PBEsol gives GaAl3N3P (Amm2) (at 1.5 GPa) a calculated band gap of 0.00 eV.
r2SCAN predicts that Nb5Fe (P4/mmm) (+1.6% biaxial strain in the (001) plane) has a DOS within ~0.2 eV of E_F of 1.069 states/eV per atom, a near-E_F spin polarization of 6.21 %, a largest atomic spin magnetic moment of 2.258 Bohr magnetons, an E_strained − E_unstrained of 6.113 meV per atom and a ⟨σ_∥⟩ (tension positive) of 3.594 GPa.
r2SCAN predicts that ordered Ga0.5Al0.5N (R-3m) (at 12 GPa) has a cell volume per atom of 8.5 Å^3/atom.
N12 predicts that Hf2WN (Immm) has a DOS within ~0.2 eV of E_F of 0.580 states/eV per atom and a mean magnitude of the group velocity on the Fermi surface of 3.279 10⁵ m/s.
PET-OMat-S (machine-learned potential) gives YMn2Pb2 (I4/mmm) (remark: not the ground state; without LO-TO splitting) a highest phonon wavenumber at q = 0 (without LO–TO splitting) of 185 cm^-1.
PBEsol predicts that ordered Mg0.25Cd0.75Se0.25Te0.25S0.5 (Amm2) has an isotropic aggregate V_P of 3.870 km s⁻¹, a shear sound speed (polycrystalline) of 1.783 km s⁻¹ and a Debye temperature Θ_D from the average sound velocity of 198.5 K.
r2SCAN+D3(BJ) predicts that Ca2GaSbO6 (I4/m) (remark: doubtful) has a directional harmonic mean hole mass ⟨1/m_h*⟩⁻¹ of 1.705 m_e.
HISS gives MgZn2Sb2 (C2/m) a calculated band gap of 0.00 eV.
When Pd2Si (P-62m) is measured, the volume is 13.94 Å³/atom (diffraction). AM05 gives Fe2P-type Pd2Si a cell volume per atom of 13.8 Å^3/atom.
r2SCAN predicts that Rb2AuBr3Cl (Amm2) has a lattice constant a of 4.465 Å, a unit-cell edge length b of 10.49 Å, a c of 10.91 Å, a volumetric mass density of 4.178 g cm⁻³, an avg. NN distance r_NN of 2.771 Å and an average distance from Rb to its 8 nearest neighbors of 3.490 Å.
PBEsol gives Zn5Al2S8 (I-4m2) a C13 of 52.04 GPa, a C33 of 89.12 GPa, a C44 of 46.21 GPa, a polycrystalline Poisson's ratio ν (Hill average) of 0.285, an isotropic aggregate V_P of 5.455 km s⁻¹ and a shear sound speed (polycrystalline) of 2.993 km s⁻¹.
HSE06 gives TaAu (P4/nmm) (-2.4% uniaxial strain along [100]) (remark: doubtful) an E_strained − E_unstrained of 7.239 meV per atom.